First-principles data

[Stillinger-Weber (force field)] ordered ZnS₀.₂Se₀.₈ (R3m, no. 160), (112̄0) face, 8.0 Å thick: γ_surf = 0.98 J/m2
[PET-OMat-S (machine-learned potential)] MnFeNi₂ (Pmmm, no. 47), (110) face, 6.3 Å thick: γ_surf = 1.97 J/m2
[LDA] Li2Si2O5 (Ccc2), N substituting for O (2-fold site), 1 in 20: lattice parameter along the a axis = 5.786 Å, b-axis lattice constant = 14.52 Å, c-axis lattice parameter = 4.741 Å, average distance from the dopant site to its 2 nearest neighbors = 1.678 Å, volumetric strain based on volume per atom = 0.603 %
[AM05] rock salt magnesium sulphide (Fm3̄m, no. 225), (001) face, 7.8 Å thick: ionization energy = 5.37 eV
[r²SCAN] Nb₃Mo₄ (C2/m, no. 12), (100) face, 10.1 Å thick: E_vac − EF = 4.08 eV
[r²SCAN] dimagnesium silicide (Mg₂Si) (Fm3̄m, no. 225): V/N = 21.1 A^3/atom; vs measured: volume = 21.34 Å³/atom (diffraction)
[LDA] Li₄AlTaO₆ (Amm2, no. 38), (010) face, 10.3 Å thick: ionization energy = 5.44 eV
[LDA] BaSrCuO3 (Imm2), (010) surface, 4.0 Å film: E_vac − EF = 3.44 eV
[r2SCAN+SOC] ditantalum carbide (Ta₂C) (R3̄m, no. 166), (112̄0) face, 7.7 Å thick (remark: doubtful: it includes the strain energy of another functional's geometry): γ_surf = 3.60 J/m2
[rev-vdW-DF2] ordered GeSe₀.₇₅Te₀.₂₅ (Cmc2₁, no. 36), free-standing 2D crystal, thickness 1 layer: E_form = -0.07 eV per atom
[GGA-PBEsol] B20 AuBe, V_Be×, cell size N_atoms = 32: mean radial shift ⟨Δr⟩ of the defect's first neighbours (negative if inward) = -0.012 Å, largest displacement of a host atom = 0.047 Å
[HSE06@PBE] orthorhombic germanium(II) sulfide (Pnma, no. 62): calculated electronic band gap = 1.67 eV; vs measured: band gap = 1.59 eV (single crystal, room-temperature absorption)